Al2InN3 [Immm], in the Sc2InN3 lattice / rev-vdW-DF2 / calculated smallest direct gap: 1.022 eV
N5Nb2Ta2Zr [I4/mmm] / PET-OMAD-S (machine-learned potential) / lowest optical phonon at the zone centre (negative if imaginary): 70.46 cm⁻¹
AlB3N2P2 [Pmm2] / MACE-MPA-0+D3(BJ) (machine-learned potential) (remark: without LO-TO splitting) / highest zone-center phonon: 1325 cm⁻¹
magnesium germanium nitride [R-3m], in the MgSnN2 lattice / PBE / calculated smallest direct gap: 0.775 eV; vs lab value: MgGeN2 (Pna21): band gap = 4.28 eV (film, optical transmittance)
C4Hf2NbTa [P4mm] / PET-OMAD-S (machine-learned potential) / energy relative to the P4/mmm order: 9.210 meV/atom
CdO6Rb2Se2 [R-3m] / r2SCAN / electron effective mass: 0.66 electron masses
RuCoGa2 [Fm-3m] / PET-OMAD-S (machine-learned potential) / longitudinal speed of sound in a polycrystal: 5.580 km/s / transverse speed of sound in a polycrystal: 2.911 km/s / elastic Debye temperature: 418.4 K
Mo2Ta [P-3m1] / MACE-MPA-0 (machine-learned potential) (remark: without LO-TO splitting) / highest zone-center phonon: 219 cm⁻¹
GeNb2O8Ta [Pmm2] / SevenNet-l3i5 (machine-learned potential) (remark: doubtful: it relaxed to a cell whose proportions differ from the given one's by over 8%; without LO-TO splitting) / highest zone-center phonon: 681 cm⁻¹
hafnium oxysulfide [P213], (001) biaxial strain, ε = +1.5% / PBE0@PBE / calculated band gap: 4.69 eV
Zr3HfO8 [P-4m2], +2.25% biaxial strain in the (001) plane / PBEsol / lattice constant a: 3.658 Å / lattice constant c: 10.24 Å / density: 7.027 g/cm³ / mean distance to the nearest neighbour: 2.093 Å / shortest distance from O to its first shell of neighbours: 2.086 Å / longest distance from O to its first shell of neighbours: 2.096 Å
As2O6Pb [P-31m], at 2.5 GPa / PBE / calculated smallest direct gap: 2.380 eV